1. SAsF3 (Pnma): r2SCAN+D3(BJ) formation energy from the elements -0.80 eV per atom
2. Cd2WNbN4 (P-6m2), at 10 GPa: OFR2 volume 11.1 Å³ per atom
3. CrCoPt2 (P4/mmm), biaxially strained by +1.5% in the (001) plane: GGA-PBEsol (remark: doubtful) lattice constant a 3.846 angstrom, c 3.632 angstrom, density 15.49 g/cm³, nearest-neighbor distance averaged over all atoms 2.645 angstrom, minimum first-shell distance around Pt 2.645 angstrom, largest Pt–ligand distance in the first coordination shell 2.719 angstrom [observed: unstrained CrCoPt2 (P4/mmm): a = 3.819, c = 3.746 Å (diffraction)]
4. MgZnCu2N (P4/mmm): PBEsol+SOC density of states N(E) averaged over approximately EF ± 0.4 eV 0.341 states/eV per atom
5. Mg3Cd3S4Se2 (P3m1), biaxially strained by -3% in the (0001) plane: GGA-PBEsol volume 24.0 Å³ per atom
6. Zr2NiSi2 (Immm): PBEsol+DMFT theoretical band gap 0.00 eV
7. AlInGa2PSb3 (P1), ordered, space group P1, 50% unlike pairs: r²SCAN energy relative to the Pm ordering -1.858 meV/atom
8. Ga5Al3Sb6As2 (Cm): r²SCAN hole eff. mass (directional harmonic avg.) 0.131 mₑ
9. Ag2CuRu2 (I4/mmm): SevenNet-0 (machine-learned potential) bulk elastic modulus 130 GPa
10. C6H11NO2 (P-1), uniaxially strained by +1.5% along [010], zero transverse strain: rVV10 total energy per atom referenced to zero strain 0.051 meV/atom
11. YSc2Si4 (Immm): GGA-PBEsol frequency of the lowest Γ-point optical mode (negative values denote imaginary frequencies) 116.9 cm-1
12. C3H5AuClN (P2_1/m): HLE17 hole eff. mass (directional harmonic avg.) 3.912 mₑ
13. C8H9NOS (P-1), at 4.5 GPa: G0W0+BSE binding energy Eb of the lowest-energy direct exciton 1.440 eV, real part of the complex refractive index at 589 nm with excitonic effects 1.965
14. V2PtAuNi8 (P-4m2): MACE-MPA-0 (machine-learned potential) formation energy from the elements -0.11 eV per atom
15. NaLiV2Se3S (C2/m), biaxially strained by -1.5% in the (001) plane: GGA-PBEsol volume 16.4 Å³ per atom
16. Ni3B2 (Immm), -2% uniaxial deformation along [001]: r²SCAN largest Ni–ligand distance in the first coordination shell 2.762 angstrom, average lateral strain 0.604 %
17. CrCoGe (P6_3/mmc): GGA-PBEsol formation energy from the elements -0.12 eV per atom
18. InAlNAs (Pmm2): GGA-PBEsol frequency of the lowest Γ-point optical mode (negative values denote imaginary frequencies) 109.8 cm-1
19. C18H16N4O2 (P-1), at 4 GPa: DD-RSH-CAM theoretical lowest direct bandgap 3.338 eV
20. YSc2InN4 (Pmmm): GGA-PBEsol Debye temperature from elastic constants 640.7 K
21. PdAgSn4 (P4/mmm): r²SCAN elastic stiffness c33 88.48 GPa, elastic stiffness c44 9.50 GPa, VRH Poisson's ratio 0.419, vL (polycrystal) 3.387 km/s, speed of sound (shear waves, polycrystal) 1.265 km/s, Debye temperature from elastic constants 148.1 K
22. La2CI2 (P-3m1): r2SCAN+D3(BJ) volume 31.7 Å³ per atom
23. Co4AgNi (P-6m2): GGA-PBEsol speed of sound (shear waves, polycrystal) 2.975 km/s, Debye temperature from elastic constants 438.2 K
24. Ti2MnAu2CoAl2 (P-4m2): N12 volume 14.2 Å³ per atom
25. AuCu5 (Pmmn): GGA-PBEsol density of states N(E) averaged over approximately EF ± 0.4 eV 0.301 states/eV per atom
26. V5NiGe4 (Pm): BEEF-vdW density of states N(E) averaged over approximately EF ± 0.2 eV 0.752 states/eV per atom
27. BaPb2Te3 (P-3m1): HSE lattice constant a 4.731 angstrom, c 11.60 angstrom, density 6.903 g/cm³, nearest-neighbor distance averaged over all atoms 3.319 angstrom, minimum first-shell distance around Pb 3.291 angstrom, largest Pb–ligand distance in the first coordination shell 3.291 angstrom
28. Zr4CrFe3 (P4/mmm): PET-OMat-S (machine-learned potential) G_Hill 58.80 GPa, aggregate Young's modulus Y (VRH) 154.7 GPa, elastic stiffness c11 251.6 GPa, elastic stiffness c12 80.95 GPa, elastic stiffness c13 84.22 GPa, elastic stiffness c33 253.1 GPa
29. ZnSnCl6 (R-3): HSE theoretical lowest direct bandgap 3.190 eV
30. W2Ru (I4/mmm): r²SCAN volume 15.4 Å³ per atom
31. Ni8Ge (I4/mmm): GGA-PBEsol volume 10.6 Å³ per atom
32. Pb2Zr3O8 (C2/m), in the Ca2Zr3O8 lattice: GGA-PBEsol (remark: doubtful) me* 1.16 mₑ